First-principles data

[r2SCAN+rVV10] Ba6N3HBr2 [P-3m1]: formation energy = -1.23 eV per atom
[r2SCAN+rVV10] copper tin tantalum sulfide (CuSnTaS5) [P21/m] (remark: or more): electron mass in the heaviest direction = 50 mₑ, hole mass in the heaviest direction = 50 mₑ
[r2SCAN, of the electrons alone, at long wavelengths] potassium niobium oxide [Amm2]: refractive index = 2.212, birefringence = 0.178 [experimental value: refractive index = 2.33 (at 633 nm), size of the birefringence = 0.1323 (orthorhombic, single crystal, at 1064 nm)]
[isotropic Eliashberg theory in r2SCAN] strontium nickel antimonide (SrNiSb) [P-6m2]: superconducting temperature by isotropic Eliashberg theory in r2SCAN = 0.0 K
[r2SCAN meta-GGA] anhydrous sodium sulfate [I-42m]: calculated band gap = 5.59 eV
[r2SCAN meta-GGA] marcasite iron disulphide: electronic permittivity = 15.28, lowest optical vibration = 212 cm⁻¹, highest vibration at Γ, with the longitudinal shift = 458 cm⁻¹, largest principal refractive index = 4.07, mean Born charge of Fe = -3.45 e [experimental value: FeS2 (Pa-3): electronic permittivity = 21.32 (infrared reflectivity oscillator fit)]
[r2SCAN+rVV10] K3CuAu2As2 [C2/m]: formation energy = -0.50 eV per atom
[r2SCAN meta-GGA] Si12O23 [P1]: calculated band gap = 4.90 eV
[r2SCAN+rVV10] KAg2PS4 [I-42m]: volume = 22.1 Å³ per atom [experimental value: volume = 22.56 Å³/atom (diffraction)]
[DFT (PBE)] rubidium copper silicide (RbCu2Si) [P-6m2]: volume = 24.2 Å³ per atom
[r2SCAN meta-GGA] lithium copper phosphide (LiCu2P2) [I4/mmm]: resistivity at 300 K = 10.1 μΩ cm
[r2SCAN meta-GGA] MgPtAl intermetallic [F-43m]: formation energy = -0.78 eV per atom